DFT results

Ba2CoPO6 (Fm-3m), spins alternating (001) planes | LDA | density of states within about 0.4 eV of the Fermi level: 0.408 states/eV per atom | largest spin moment on one atom: 2.633 μB
monoclinic TiZrK₂O₆ (Cm), uniaxially strained by +0.8% along [100] | HSE06 | volume: 13.4 Å³ per atom
Li2CdGeSe3Te (Cm) | PET-MAD-S 1.6 (machine-learned potential) | shear modulus (Hill average): 14.94 GPa | Young's modulus (Hill average): 39.09 GPa | Poisson's ratio (Hill average): 0.308 | longitudinal speed of sound in a polycrystal: 3.463 km/s | transverse speed of sound in a polycrystal: 1.824 km/s | elastic Debye temperature: 204.8 K
tetragonal Zn₄Au₄Ge (I4/mmm) | PBEsol | lowest optical phonon at the zone centre (negative if imaginary): -29.30 cm⁻¹
rhombohedral lanthanum yttrium oxide (LaYO₃) (R3) | SevenNet-l3i5+D3(BJ) (machine-learned potential) | volume: 15.9 Å³ per atom
orthorhombic AlNiAuMn (Pmmm), cell parameters taken from MnRhNiAl | rMS-RPBEl | density of states within about 0.2 eV of the Fermi level: 0.500 states/eV per atom | mean Fermi velocity: 4.980 10⁵ m/s | spin polarisation near the Fermi level: -38.21 % | largest spin moment on one atom: 3.628 μB
cubic InCuPdHf (F4̄3m) | r²SCAN | volume: 16.8 Å³ per atom
rhombohedral Hg₂Pb₃S₄Se (R3m) | AM05 | calculated band gap: 0.00 eV
tetragonal carbon disulfide (CS₂) (P4₂/mnm) | DD-r2SCANH | calculated band gap: 5.70 eV
Cu4Ru2NiAl9 (P4mm) | HSE12s | volume: 13.3 Å³ per atom
trigonal MoTa₂Si₂C₅ (P3m1), P3m1 configuration, 0% heteroatomic pairs | r²SCAN | density: 7.734 g/cm³ | mean distance to the nearest neighbour: 1.977 Å | lattice constant a: 3.209 Å | lattice constant c: 27.64 Å
tetragonal In₃N₂As (I4/mmm) | PBEsol | calculated band gap: 0.00 eV
orthorhombic IrAsTe (Pca2₁), uniaxially strained by -1.5% along [010] | r²SCAN | median energy of the optical transitions: 3.769 eV | energy relative to the unstrained cell: 4.289 meV/atom | uniaxial stress, positive in tension: -4.608 GPa
Ti2Ru3Ni2Al3 (P4mm) | PET-OMat-S (machine-learned potential) | volume: 13.5 Å³ per atom
1T-palladium ditelluride, +1.5% shear, axes [0001] and [11̄00] | HSE06 | calculated band gap: 0.00 eV; vs experiment: unstrained PdTe2 (P-3m1): band gap = 0 eV (a metal, no gap)
monoclinic Te₃Se₄ (C2/m), at a pressure of 1.5 GPa | rev-vdW-DF2 | density of states within about 0.2 eV of the Fermi level: 0.194 states/eV per atom
rhombohedral TaLaMg₂O₆ (R3̄), at a pressure of 5 GPa | PBEsol | median energy of the optical transitions: 8.052 eV
orthorhombic ScGeTe₄ (Cmc2₁), at a pressure of 3 GPa | r2SCAN+rVV10 | density of states within about 0.4 eV of the Fermi level: 0.371 states/eV per atom
RhNiSi3Ge (Pm) | r²SCAN | lattice constant a: 6.796 Å | lattice constant b: 3.951 Å | lattice constant c: 6.866 Å | density: 6.074 g/cm³ | mean distance to the nearest neighbour: 2.375 Å | β of the conventional cell: 109.2 °
hexagonal MoBaSe₃ (P6₃/mmc) | HSE12s | magnetic moment: 0.32 μB per atom
monoclinic WCrZr₂N₄ (C2/m), cell parameters taken from Zr₂TiWN₄ | PBEsol | density of states within about 0.2 eV of the Fermi level: 0.458 states/eV per atom | spin polarisation near the Fermi level: 26.88 % | largest spin moment on one atom: 2.267 μB
orthorhombic Zn₂Hg₂CdS₅ (C222₁) | PBEsol | formation energy: -0.51 eV per atom
rhombohedral BiCaBaBr (R3̄m) | TPSSh | calculated smallest direct gap: 2.505 eV
MgCrSi4O10 (P4/ncc) | r²SCAN | largest spin moment on one atom: 3.250 μB
SbSO (I4/mmm) | LAK | formation energy: -0.77 eV per atom
Co3Ga2Al (I4/mmm), I4/mmm order with 67% unlike pairs | MS-B86bl (remark: doubtful: it includes the strain energy of another functional's geometry) | formation energy: -0.43 eV per atom
tetragonal TiSnBa₂O₆ (P4/mmm), initialized in orthorhombic Pmm2 | LDA | formation energy: -3.11 eV per atom
cubic AlFe₂Hf (Fm3̄m) | PET-OMat-S (machine-learned potential) | volume: 13.5 Å³ per atom
tetragonal CuCaTe₂ (P4/mmm), cell parameters taken from CaAgTe₂ | HSE06 | calculated band gap: 0.00 eV
rhombohedral Ca₂TlKBr₆ (R3), cell parameters taken from KTlPb₂Br₆ | r²SCAN | median energy of the optical transitions: 8.101 eV
orthorhombic Cd₅Zn₃Rb₂P₂As₄ (Fmm2) | HSE06 | density: 5.324 g/cm³ | mean distance to the nearest neighbour: 2.741 Å | lattice constant a: 8.675 Å | lattice constant b: 8.791 Å | lattice constant c: 21.12 Å | mean distance from the Rb site to its 20 nearest neighbours: 4.063 Å
tetragonal AlPd₃Mn₂ (P4mm) | PBEsol+DMFT | largest lasting moment of a d shell in the paramagnet: 3.918 μB | largest instantaneous moment of a d shell: 4.006 μB